First-principles data

When CaGaN in P4/nmm is calculated with r2SCAN, the cell volume per atom is 16 Å^3/atom. In experiments on it, the volume is 16.05 Å³/atom (diffraction).
We ran r2SCAN+rVV10 on RbCoBr3 in I4/mcm and found that its formation enthalpy is -1.1 eV/atom.
We ran r2SCAN on Na₂LiSn in P6₃/mmc and found that its cell volume per atom is 27 Å^3/atom.
We ran r2SCAN on Pd2AgCd in Fm-3m and found that its cell volume per atom is 16 Å^3/atom.
When Be₃Fe₂Zr₃O₁₂ in Ia3̄d is calculated with r2SCAN+U, the modulus of elasticity in shear is 118 GPa and the Young's modulus E is 301 GPa.
We ran PET-MAD on K₂PdAs₂ in Cmcm (temperature: 1200) and found that its linear thermal expansivity α averaged over 300–1200 K in MD with a foundation potential is 36.4 ppm/K and its thermal expansion anisotropy (max − min over the cell axes) from 300 K to 1200 K in MD with a universal interatomic potential is 88.5 ppm/K.
We ran r2SCAN+U on AgCrF7 in Imma and found that its theoretical density is 3.60 g cm⁻³ and its energy relative to competing phases is 15 meV/atom.
When Pb₂TiTcO₆ in Pc is calculated with r2SCAN, an upper bound, the ferroelectric double-well depth is 4.0 meV/atom and the polarization switching barrier is 4.0 meV/atom.